Computed values

compound  symmetry  case  theory  remark  result  lab value
Cr4N  Fdd2  -  DFT-LDA  doubtful: it includes the strain energy of another functional's geometry  heat of formation -0.32 eV atom⁻¹  -
tetragonal Zr<sub>2</sub>Ti<sub>2</sub>GeSi  P4mm  neutral Ti-on-Zr antisite (next to 1 Ge and 4 Si), 24 atoms per supercell, pure elements as reference  DFT (PBEsol)  -  formation energy 0.65 eV  -
tetragonal Mn<sub>2</sub>Co<sub>4</sub>Ga<sub>2</sub>C  I4/mmm  (101) slab, film thickness 8.4 Å  DFT (PBEsol)  -  net magnetic moment μ 0.91 μB/atom  -
β-InSe  P6<sub>3</sub>/mmc  C substituting for Se, 1 out of 16  RS-DDH  doubtful  calculated largest E<sub>g</sub> near the Fermi energy 0.744 eV  undoped InSe (P63/mmc): band gap = 1.27 eV (300 K, optical absorption)